Formula & Space group & Case & experiment & Theory & Remark & Result \\
\hline
Hf4N3 & I4/mmm & - & - & PBEsol & - & density of states N(E) averaged over approximately E$_{F}$ ± 0.2 eV 0.431 states/eV per atom \\
zinc-blende ZnS & F$\bar{4}$3m & +0.8% (001) biaxial strain & unstrained ZnS (F-43m): volume = 19.09 Å³/atom (diffraction) & PET-OMAD-S (machine-learned potential) & - & volume 19.3 Å³/atom \\
trigonal In$_{2}$Ga$_{2}$N$_{3}$As & P3m1 & pressure: 3 GPa & - & r2SCAN+D3(BJ) & - & unit-cell edge length a 3.193 Å; cell parameter along the c axis 14.02 Å; volumetric mass density 6.520 g/cm^3; mean NN distance 2.064 Å; minimum first-shell distance around N 1.933 Å; longest center-to-vertex distance in the N coordination polyhedron 2.156 Å \\
SnGe3 & P3m1 & -0.8% biaxial strain in the (0001) plane & - & PBEsol & - & density of states N(E) averaged over approximately E$_{F}$ ± 0.2 eV 0.090 states/eV per atom; E(ε) − E(0) 1.579 meV per atom; half-trace of the in-plane stress tensor (compression negative) -1.146 GPa \\
tetragonal Ca$_{2}$HfZrO$_{6}$ & P4/mmm & - & - & LDA & doubtful & hole conductivity effective mass (directional harmonic mean) 1.228 m0 \\
RuNi & R-3m & -0.8% biaxial strain in the (0001) plane & - & LDA & doubtful & half-trace of the in-plane stress tensor (compression negative) -5.436 GPa \\
hexagonal Y$_{2}$InGaO$_{6}$ & P$\bar{6}$m2 & - & - & PBE & - & effective mass of electrons 0.38 m0 \\
cubic NbN (niobium nitride) & Fm$\bar{3}$m & pressure: 10 GPa & NbN (Fm-3m) at ambient pressure: band gap = 0 eV (a metal, no gap) & r2SCAN & - & calculated bandgap energy 0.00 eV \\
CoPt2Ni & P3m1 & -3% biaxial strain in the (0001) plane & - & PBEsol & - & calculated bandgap energy 0.00 eV \\
rhombohedral Ti$_{5}$Nb$_{2}$C$_{3}$N$_{4}$ & R3m & - & - & PBE & - & volume 10.2 Å³/atom \\
trigonal TiZrSe$_{4}$ & P$\bar{3}$m1 & - & - & LDA & - & density of states N(E) averaged over approximately E$_{F}$ ± 0.4 eV 0.284 states/eV per atom \\
rhombohedral Ta$_{5}$Al$_{2}$C$_{3}$ & R$\bar{3}$m & pressure: 8 GPa & - & PBE & - & volume 13.4 Å³/atom \\